Calculated properties

Task: estimate the r²SCAN+D4 result for the AsGa3InN3(010) surface (Cm) (5.2 Å thin film).
Answer: surface energy σ 0.93 J/m²

Q: What does DFT-LDA give for the CaFeIrP2(100) surface (I-4m2) (3.9 Å thin film) (remark: doubtful: the cells may differ in a second way, such as a distortion that only some of them made, so their differences needn't come from the stated change)?
A: The maximum site-projected spin moment is 1.861 μ_B.

Task: estimate the r²SCAN+SOC result for a N-for-C substitution (N_C) (site 3 of 5) in C5GeSi6 (Pm) (substitution level 1/10) (remark: doubtful: it includes the strain energy of another functional's geometry).
Answer: substitution energy 0.15 eV

Task: estimate the SG4 result for AuPdPtZn (I4/mmm) (remark: doubtful: it includes the strain energy of another functional's geometry).
Answer: formation energy -0.31 eV atom⁻¹

Q: What does HSE06 hybrid DFT give for As2CsO8Ta (C2/m)?
A: The mean As–neighbor distance (4 nearest neighbors) is 1.686 Å.

Q: What does r2SCAN meta-GGA give for the CoCu3Pt3(11-20) surface (R3m) (5.3 Å thin film)?
A: The WF is 4.89 eV.

Task: estimate the r2SCAN meta-GGA result for TlNO2 (P3121).
Answer: unit cell dimension a 5.552 Å, cell length c 7.327 Å, density 6.378 g/cc, average nearest-neighbour interatomic distance 1.660 Å and mean Tl–neighbor distance (10 nearest neighbors) 3.059 Å
Measurements on it find a = 5.549, c = 7.323 Å (neutron powder diffraction). Measurements on TlNO2 (Pm-3m) find a density of 5.7 g/cm³ (298 K).

Q: What does HSE06+D3(BJ) give for a neutral Sn vacancy (site 2 of 2) in TaSn4Se10 (P-3m1) (45-atom cell, from the pure elements) (remark: doubtful: it includes the strain energy of another functional's geometry)?
A: The energy of formation is 2.59 eV.

Q: What does r2SCAN meta-GGA give for the CoMoRh2(100) surface (I4/mmm) (3.8 Å thin film)?
A: The density of states N(E) averaged over approximately EF ± 0.2 eV is 1.050 states/eV per atom and the maximum site-projected spin moment is 2.042 μ_B.

Q: What does DFT (PBEsol) give for NSiW2 (P2)?
A: The bulk elastic modulus is 278 GPa.

Q: What does HSE06 hybrid DFT give for the GePt2Sr(10-10) surface (P63/mmc) (3.8 Å thin film) (remark: doubtful: it includes the strain energy of another functional's geometry)?
A: The surface energy σ is 1.44 J/m².

Task: estimate the DFT (PBEsol) result for S substituting for O (site 2 of 5) in Y3WO7 (C2221) (1 in 28).
Answer: density of states N(E) averaged over approximately EF ± 0.4 eV 0.073 states/eV per atom

Q: What does r2SCAN meta-GGA give for IrTa (I41/amd)?
A: The unit cell dimension a is 3.896 Å, the cell length c is 8.391 Å, the density is 19.46 g/cc, the average nearest-neighbour interatomic distance is 2.755 Å and the minimum distance between any two atoms is 2.755 Å.

Task: estimate the DFT (PBEsol) result for Al5Cu3 (C2/m).
Answer: volume per atom 14.0 Å3/atom

Task: estimate the MACE-MPA-0 (machine-learned potential) result for Pb3S2Te (C2/c).
Answer: volume per atom 30.1 Å3/atom

Task: estimate the r²SCAN+SOC result for the AuBaMg2(11-20) surface (R3m) (4.8 Å thin film) (remark: doubtful: it includes the strain energy of another functional's geometry).
Answer: surface energy σ 0.58 J/m²

Task: estimate the DFT (PBEsol) result for a Ga-for-Mg substitution (Ga_Mg) in As4MgSn2Zn (I-4) (substitution level 1/5).
Answer: substitution energy 0.77 eV

Task: estimate the DFT (PBEsol) result for AsPdS (P213).
Answer: volume per atom 17.3 Å3/atom
Experiment gives it a volume of 17.56 Å³/atom (diffraction).

Q: What does HSE06 hybrid DFT give for Mg4MnPd5 (P4/mmm) (remark: not the ground state)?
A: The computed E_gap is 0.00 eV.

Q: What does DFT (PBEsol) give for the neutral Sn vacancy (V_Sn) (4-fold site) in Co3Sn7 (Im-3m) (Co-rich environment, 40 atoms per supercell) (remark: doubtful)?
A: The energy of formation is 1.09 eV.

Q: What does PBEsol+DMFT give for the neutral Ge vacancy (V_Ge) in C2Cr4GeIn (P-6m2) (simulation box of 32 atoms)?
A: The long-time d-shell moment in the paramagnet (maximum over sites) is 0.576 μ_B and the largest instantaneous d-shell magnetic moment is 2.046 μ_B.

Q: What does HSE06 hybrid DFT give for Mg5N8Ta3 (R-3m)?
A: The density of states N(E) averaged over approximately EF ± 0.4 eV is 0.137 states/eV per atom.

Task: estimate the GLLB-SC result for N2S2Sr5 (C2/m).
Answer: computed E_gap 2.58 eV

Task: estimate the HSE06 hybrid DFT result for the PtS4Y5(100) surface (I4/mmm) (3.9 Å thin film) (remark: doubtful: it includes the strain energy of another functional's geometry).
Answer: surface energy σ 1.15 J/m²